| formula | symmetry | case | theory | remark | average volume per atom [Å^3/atom] | lab value |
|---|---|---|---|---|---|---|
| CuO | Fm-3m | - | r2SCAN+rVV10 | - | 9.1 | CuO (C2/c): volume = 10.13 Å³/atom (diffraction) |
| baddeleyite-type TiO2 | P2_1/c | under biaxial strain of -1.5% in the (001) plane | r2SCAN | - | 9.5 | unstrained TiO2 (P21/c): volume = 8.68 Å³/atom (diffraction) |
| ordered SrGa0.5Al3.5 | P-4m2 | - | mBEEF | - | 22.1 | - |
| Bi1 In1 S6 Sb2 | Cm | at 4 GPa | HSE06+D3(BJ) | - | 21.6 | - |
| bixbyite In2O3 | - | under biaxial strain of +1.2% in the (001) plane | PET-OMAD-S+D3(BJ) (machine-learned potential) | - | 13.1 | unstrained In2O3 (Ia-3): volume = 12.94 Å³/atom (diffraction) |
| Ca2 O5 Rb1 Ta1 | Immm | - | CAM-B3LYP | - | 14.7 | - |
| In3 N1 P2 Sc6 | C2/m | - | SOGGA11 | - | 21.4 | - |
| KTlI2 | R3m | +1.5% uniaxial strain along [11-20] | SG4 | - | 43.3 | - |
| ordered CsK0.5Rb0.5AuP | Pm | at 4 GPa | PBEsol | - | 27.2 | - |
| ordered MgS0.2Se0.2Te0.6 | R3m | under uniaxial strain of +0.8% in the [0001] direction | PET-MAD-S 1.6+D3(BJ) (machine-learned potential) | - | 29.3 | - |
| Al2 Co7 | P-3m1 | - | HSE03 | doubtful | 12.0 | - |
| O3 Rb2 Te1 | P321 | - | HISS | - | 23.0 | O3 Rb2 Te1 (C2/m): volume = 22.73 Å³/atom (diffraction) |
| Ba1 Cr1 F6 | R-3m | at 4 GPa | r2SCAN | - | 13.1 | Ba1 Cr1 F6 (R-3m) at ambient pressure: volume = 13.83 Å³/atom (diffraction) |
| Mo1 Ta1 W2 | Immm | at 16 GPa | LDA | - | 14.9 | - |
| Cl6 Ga1 Mg1 Tl1 | P312 | - | HSE06 | - | 28.4 | - |
| Al7 Ba2 Zn1 | P-4m2 | - | revTPSS | - | 22.7 | - |
| Ag1 Ga1 Se3 Zn1 | Cm | - | PBEsol | - | 23.7 | - |
| ordered NaBa0.5Sr0.5P | P-4m2 | - | PET-OMAD-S (machine-learned potential) | - | 30.1 | - |
| As1 Ge3 Nb1 Ta1 | Cm | - | HSE06 | - | 17.6 | - |
| Cu5 Ni1 Pt2 | I4/mmm | under biaxial strain of +2% in the (100) plane | EAM (force field) | - | 12.0 | - |
| B3 In1 P1 Sb3 | Pmm2 | - | PBEsol | - | 20.1 | - |
| In2Al5Sb4As3 | R3m | - | r2SCAN | - | 28.2 | - |
| ordered Cd0.6Zn0.4S0.8Te0.2 | R3m | - | Stillinger-Weber (force field) | - | 24.4 | - |
| D03 Fe3Si | - | - | rMS-RPBEl | - | 10.8 | volume = 11.24 Å³/atom (diffraction) |